Calculated properties

r2SCAN+D3(BJ) run on cubic aluminum nitride in F-43m finished: electron band mass = 0.37 m_0
optB86b-vdW run on YScN2 in P4/mmm, uniaxial strain ∥ [110]: +1.6%, transverse dimensions constant finished: energy relative to the unstrained structure = 3.386 meV per atom, uniaxial stress σ (positive in tension) = 5.354 GPa
PBE run on Fe3CdSn in R3m, -1.5% biaxial strain in the (0001) plane finished: magnetic moment = 1.27 Bohr magnetons per atom
AM05 run on La2FeO4 in I4/mmm (remark: doubtful: it includes the strain energy of another functional's geometry) finished: heat of formation = -2.71 eV atom⁻¹
PBEsol run on TaMoN2 in P4/mmm, cell parameters taken from TaNbN2 finished: near-Fermi-level density of states (DOS, window half-width ≈ 0.2 eV) = 0.604 states/eV per atom, max. atomic spin moment m_s = 0.000 μ_B
PBE run on Ti3C2Si in P63/mmc, under biaxial strain of -0.75% in the (11-20) plane finished: calculated band gap = 0.00 eV [experiment: unstrained Ti3C2Si (P63/mmc): band gap 0 eV (a metal, no gap)]
EAM (force field) run on Fe2PtPd3Ni2 in Amm2, under uniaxial strain of +3.6% in the [010] direction finished: average volume per atom = 13.2 Å³/atom
PBEsol run on α-quartz germania, under biaxial strain of +3% in the (0001) plane finished: calculated minimum direct band gap = 3.386 eV [experiment: unstrained GeO2 (hexagonal, quartz type, P3121): band gap 6.6 eV]
MACE-MPA-0+D3(BJ) (machine-learned potential) run on BeBr2 in Ibam finished: average volume per atom = 26.8 Å³/atom [experiment: volume 26.77 Å³/atom (diffraction)]
SevenNet-l3i5 (machine-learned potential) run on orthorhombic lanthanum manganite, under biaxial strain of +0.8% in the (001) plane finished: energy relative to the unstrained structure = 0.899 meV per atom, average in-plane stress (σ_xx + σ_yy)/2 (tensile > 0) = 1.416 GPa
HSE06@PBE run on K2AgSbBr6 in Fm-3m, at p = 2 GPa finished: calculated band gap = 1.37 eV
PBE run on Mn3Al in Fm-3m (remark: not the ground state) finished: magnetic moment = 0.72 Bohr magnetons per atom
PET-OMAD-S (machine-learned potential) run on ZrTi5N6 in C2/m, under uniaxial strain of +0.5% in the [100] direction finished: average volume per atom = 9.8 Å³/atom
PBEsol run on Y2ScIn3N6 in C2 finished: average volume per atom = 12.9 Å³/atom
PBE run on ZrWSe5 in I4mm finished: ρ = 3.860 g/cm3, mean distance to the closest neighbouring atom = 2.421 Å, cell length a = 6.869 Å, lattice parameter c = 12.22 Å, mean distance d_avg of the 5 nearest atoms from the Zr site = 2.567 Å
r2SCAN run on PTaF8 in Cmmm (remark: doubtful) finished: electron band mass = 6.83 m_0
CHGNet 0.3.0 (machine-learned potential) run on TiWO4 in Cmmm, -2.4% biaxial strain in the (001) plane (remark: doubtful: it relaxed to a cell whose proportions differ from the given one's by over 8%) finished: energy relative to the unstrained structure = 6.826 meV per atom, average in-plane stress (σ_xx + σ_yy)/2 (tensile > 0) = -4.748 GPa
PBEsol run on Sr2HfTiO6 in P4/mmm finished: ρ = 6.437 g/cm3, mean distance to the closest neighbouring atom = 2.130 Å, cell length a = 4.015 Å, lattice parameter c = 7.962 Å, mean distance d_avg of the 12 nearest atoms from the Sr site = 2.832 Å
GFN1-xTB (tight binding) run on GaAlP2 in Pmn21, +3% biaxial strain in the (001) plane finished: average volume per atom = 22.5 Å³/atom
PBE run on Be2LiZnAl2 in Pm finished: mean distance d_avg of the 11 nearest atoms from the Li site = 2.677 Å
PBE run on CoCu in C2/m, +1.6% uniaxial strain along [100] finished: average volume per atom = 11.5 Å³/atom
LDA run on Co3Ni3GeSi2 in Pm finished: near-Fermi-level density of states (DOS, window half-width ≈ 0.2 eV) = 0.925 states/eV per atom, spin polarisation in the vicinity of the Fermi level = -24.73 %, max. atomic spin moment m_s = 0.508 μ_B
EAM (force field) run on NiAg in P-6m2 finished: bulk elastic modulus = 126 GPa
PBE+D3(BJ) run on SnMgO2 in P4mm, at p = 8 GPa finished: cell length a = 3.807 Å, lattice parameter c = 3.866 Å, ρ = 5.185 g/cm3, mean distance to the closest neighbouring atom = 2.036 Å, min. Sn–1NN distance = 2.187 Å, largest Sn–ligand distance in the first coordination shell = 2.187 Å
PBEsol run on Ni4MgGe in P-6m2, at p = 10 GPa finished: near-Fermi-level density of states (DOS, window half-width ≈ 0.2 eV) = 0.593 states/eV per atom
r2SCAN+rVV10 run on WVS2Se2 in P3m1, under biaxial strain of +3% in the (0001) plane finished: magnetic moment = 0.17 Bohr magnetons per atom
PBE run on lead(II) bromide in P42/mnm, under biaxial strain of +1% in the (001) plane finished: electron band mass = 0.31 m_0
PBEsol run on rocksalt yttrium monoselenide finished: ρ = 6.053 g/cm3, mean distance to the closest neighbouring atom = 2.845 Å, cell length a = 5.690 Å, mean distance d_avg of the 6 nearest atoms from the Se site = 2.845 Å [experiment: a = 5.703 Å (rock-salt)]
HSE06 run on NbP in I41md, at 2.5 GPa (remark: doubtful: the step to a band edge, which was taken from another method's bands, may not hold here) finished: calculated band gap = 0.00 eV [experiment: NbP (I41md) at ambient pressure: band gap 0 eV (a metal, no gap)]
rigid-ion Morse (force field) run on cuprite copper(I) oxide, under uniaxial strain of +1.5% in the [111] direction finished: energy relative to the unstrained structure = 0.487 meV per atom, uniaxial stress σ (positive in tension) = 0.791 GPa
r2SCAN run on PtNiCu2Al4 in Pmmm, under biaxial strain of +1% in the (001) plane finished: average volume per atom = 13.1 Å³/atom
PET-MAD-S 1.6 (machine-learned potential) run on SrAg2Si2 in I4/mmm, under biaxial strain of +2% in the (001) plane finished: energy relative to the unstrained structure = 5.439 meV per atom, average in-plane stress (σ_xx + σ_yy)/2 (tensile > 0) = 2.104 GPa